Formula; Symmetry; Case; Method; Remark; Result; experimental value
La₂Pt₂CuAuZn₄; P4̄m2, No. 115; +1.5% uniaxial deformation along [110]; DFT (r2SCAN); -; atomic volume 19.4 Å³ per atom; -
Co₂NiPd; P4/nmm, No. 129; -; hybrid DFT (HSE06); -; "DOS within ~0.2 eV of EF 0.378 states/eV per atom; spin polarization near the Fermi level -43.75 %; maximum site-projected spin moment 2.232 Bohr magnetons"; -
Ga₅Al₃TeSe₇; P3m1, No. 156; -; PET-OMat-S+D3(BJ) (machine-learned potential); -; formation energy from the elements -0.55 eV per atom; -
MgTcF₆; R3̄, No. 148; pressurized to 5 GPa; PET-MAD-S 1.6 (machine-learned potential); -; atomic volume 11.1 Å³ per atom; -
Zr₂Sn₃S₂Se₈; P3m1, No. 156; -; SevenNet-l3i5+D3(BJ) (machine-learned potential); -; atomic volume 25.0 Å³ per atom; -
HfSn₃S₇Se; R3m, No. 160; -0.8% biaxial strain parallel to (0001); M06-2X; -; calculated smallest direct gap 4.077 eV; -
RbCdSbCl₆; P312, No. 149; -1.2% biaxial strain parallel to (0001); ωB97X; -; calculated energy gap 8.83 eV; -
CaRhCoP₂; I4̄m2, No. 119; +1.5% biaxial strain parallel to (100); PET-OMat-S (machine-learned potential); -; atomic volume 15.4 Å³ per atom; -
CdCo₃V₄O₁₂; Im3̄, No. 204; -; DFT-PBEsol; -; maximum site-projected spin moment 1.329 Bohr magnetons; -
WPd2Au; R-3m; -; WC; -; calculated energy gap 0.00 eV; -
Pb₃Hg₂S₄Te; Imm2, No. 44; -; DFT (r2SCAN); -; orientationally averaged effective hole mass (harmonic average) 1.613 m0; -
chalcopyrite ZnSiAs₂; I4̄2d, No. 122; +3.6% uniaxial deformation along [001]; DFT-PBEsol; -; atomic volume 21.7 Å³ per atom; -
ZrMo₂O₈; P3̄m1, No. 164; uniaxially strained by +2% along [112̄0], zero transverse strain; rev-vdW-DF2; -; electron effective mass m* 0.85 m0; -
BaSbS2F; P21/c; -; GW (G0W0@r2SCAN); -; calculated smallest direct gap 3.234 eV; -
CsMg2Pb2As3; Pmmm; -; PET-MAD-S 1.6 (machine-learned potential); without LO-TO splitting; highest optical phonon frequency at Γ 259 1/cm; -
Sr3Ir7Cu2; R-3m; at 2.5 GPa; DFT (r2SCAN); -; atomic volume 17.6 Å³ per atom; -
Y₂GaAl₄Si; Amm2, No. 38; -0.75% biaxial strain parallel to (001); PET-OMat-S (machine-learned potential); -; atomic volume 19.1 Å³ per atom; -
MgGeN₂; R3̄m, No. 166; +1% uniaxial deformation along [11̄00]; hybrid DFT (HSE06); -; calculated energy gap 3.78 eV; MgGeN2 (Pna21): band gap 4.28 eV (film, optical transmittance)
CaCu5-type YCo₅; -; -; DFT-PBEsol; -; "DOS within ~0.2 eV of EF 1.575 states/eV per atom; spin polarization near the Fermi level -76.54 %; maximum site-projected spin moment 1.459 Bohr magnetons"; ordered moment 1.72 μB (for Co, polarized neutron diffraction)
MgScInSiO₆; R3, No. 146; keeping the MgAlInSiO₆ lattice; BEEF-vdW; -; electron effective mass m* 0.45 m0; -
K2TeI2Br2; Amm2; -; DFT-PBEsol; -; electron effective mass m* 0.43 m0; -
Hf2Ir2Co2InGa; P-4m2; -; DFT-PBEsol; -; "DOS within ~0.2 eV of EF 0.381 states/eV per atom; spin polarization near the Fermi level 54.51 %; maximum site-projected spin moment 0.928 Bohr magnetons"; -
Co2NiGa3; P4/mmm; -; hybrid DFT (HSE06); doubtful: it includes the strain energy of another functional's geometry; formation energy from the elements -0.20 eV per atom; -
CuSiP2; I-42d; -; DFT-PBEsol; -; atomic volume 17.6 Å³ per atom; -